First-principles data

[PET-OMat-S (machine-learned potential)] Zr6AlSiC4 (P-6m2): elastic stiffness constant C44 = 101.7 GPa
[PET-OMat-S (machine-learned potential)] CoPtGeSi (Pm), -0.75% biaxial strain in the (001) plane: cell volume per atom = 14.3 A^3/atom
[GGA-PBE] ordered MgS0.4Se0.4Te0.2 (I4mm) (remark: doubtful: it includes the strain energy of another functional's geometry): heat of formation = -1.21 eV/atom
[vdW-DF-C09] Fe2PtNi5 (Pmm2) (remark: doubtful: it includes the strain energy of another functional's geometry): heat of formation = -0.11 eV/atom
[GGA-PBEsol] Li2AuGe (F-43m), -0.8% [001] uniaxial strain: cell volume per atom = 14.5 A^3/atom; vs measured: unstrained Li2AuGe (F-43m): volume 14.68 Å³/atom (diffraction)
[HSE06@PBE] 6H-silicon carbide (P63mc), relaxed from P63mc polymorph 2: computed minimum direct energy gap = 4.160 eV; vs measured: SiC (3C, F-43m): smallest direct gap 6.0 eV (298 K)
[GFN1-xTB (tight binding)] Ge2Si9C (P3m1): elastic stiffness constant C44 = 30.81 GPa
[LDA+U] TiSiO4 (titanium orthosilicate) (Cmmm) (remark: without LO-TO splitting): highest-frequency Γ mode without LO–TO splitting = 872 cm^-1
[rev-vdW-DF2] ordered KTa0.5Nb0.5O3 (R3m), under biaxial strain of -2.25% in the (0001) plane, other dimensions fixed: E_strained − E_unstrained = 18.01 meV per atom, average in-plane normal stress (+ tensile, − compressive) = -10.15 GPa
[LAK] Ba2SrTi3O9 (Cmmm), -2.25% uniaxial strain along [001] (remark: doubtful): direction-averaged hole mass mh (harmonic mean) = 1.225 m_0
[GGA-PBEsol] CdIn (Pmmn), (001) in-plane biaxial strain of -4.5% (remark: doubtful): average band velocity magnitude at EF = 11.62 10⁵ m/s, E_strained − E_unstrained = 7.038 meV per atom
[r²SCAN] B2 IrAl (Pm-3m), P = 4 GPa: average band velocity magnitude at EF = 4.283 10⁵ m/s, m.p. = 2822 K; vs measured: IrAl (Pm-3m) at ambient pressure: melting point 2393 K (phase-diagram study by thermal analysis)
[GGA-PBEsol] Li12Au4SO11 (Amm2), -0.75% [010] uniaxial strain: cell volume per atom = 11.1 A^3/atom
[GGA-PBEsol] BaPbH6 (R-3m), P = 16 GPa (remark: doubtful): electronic density of states near the Fermi level (within about 0.2 eV) = 0.010 states/eV per atom
[MACE-MPA-0 (machine-learned potential)] KBa4Sb3O (I4/mcm): cell volume per atom = 36.4 A^3/atom
[GGA-PBE] PtNi5 (Pmmm): magnetic moment = 0.60 Bohr magnetons per atom
[PET-OMat-S (machine-learned potential)] NbMo (Cmmm), (100) in-plane biaxial strain of +3%: E_strained − E_unstrained = 31.65 meV per atom, average in-plane normal stress (+ tensile, − compressive) = 9.783 GPa
[GGA-PBEsol] Si2N2O (disilicon dinitride oxide) (Cmc21), P = 5 GPa: computed minimum direct energy gap = 5.301 eV
[DFT-LDA] CoNiSi2Bi2 (R3m): heat of formation = 0.23 eV/atom
[r²SCAN] W2MoReS8 (P-6m2), strained +3% in shear between [1-100] and [0001]: magnetic moment = 0.07 Bohr magnetons per atom
[GW (G₀W₀@PBE)] rutile germania (P42/mnm), (110) in-plane biaxial strain of +2.25%: computed minimum direct energy gap = 2.247 eV; vs measured: unstrained GeO2 (rutile, P42/mnm): band gap 4.6 eV (single crystal, spectroscopic ellipsometry)
[PBE+D3(BJ)] Sb2O3 (antimony(III) oxide) (P42/mcm): computed Eg = 0.00 eV; vs measured: Sb2O3 (senarmontite, Fd-3m): band gap 4.2 eV
[r²SCAN] InAlAsCl (R3m) (remark: doubtful: it includes the strain energy of another functional's geometry): heat of formation = -0.52 eV/atom
[GW (G₀W₀@PBE)] HfPtS4 (P2/m): computed Eg = 1.49 eV
[GGA-PBEsol] AlBr3 (aluminum tribromide), two-dimensional crystal, using the IrBr3 cell parameters: lowest zone-centre optic mode frequency (negative when imaginary) = 66.27 cm^-1
[rVV10] MnCl3 (manganese(III) chloride) (P3212) (remark: not the ground state): lowest zone-centre optic mode frequency (negative when imaginary) = 13.95 cm^-1
[revTPSS] KCaCO3F (P-6m2), (0001) in-plane biaxial strain of -2%: me* = 0.60 m_0
[r²SCAN] W3Re (P2/m), under biaxial strain of +2% in the (001) plane, other dimensions fixed: electronic density of states near the Fermi level (within about 0.2 eV) = 0.659 states/eV per atom, average band velocity magnitude at EF = 6.238 10⁵ m/s
[GGA-PBEsol] MgGeN2 (magnesium germanium nitride) (P3m1), (0001) in-plane biaxial strain of -0.75% (remark: doubtful): minimum distance from N to its nearest neighbors = 1.772 Å
[SevenNet-l3i5 (machine-learned potential)] Rb8GaNbO8 (C2/m): cell volume per atom = 23.3 A^3/atom
[GGA-PBE] ordered Hf0.5Zr0.5O2 (P-4m2), -0.8% [001] uniaxial strain: mean transverse strain ε_trans = 0.079 %
[MACE-MPA-0 (machine-learned potential)] Ni3GaBi (P-6m2): GH = 31.00 GPa, aggregate Young's modulus Y (VRH) = 85.16 GPa, elastic stiffness constant C11 = 166.8 GPa, elastic stiffness constant C12 = 108.9 GPa, elastic stiffness constant C13 = 59.12 GPa, elastic stiffness constant C33 = 222.0 GPa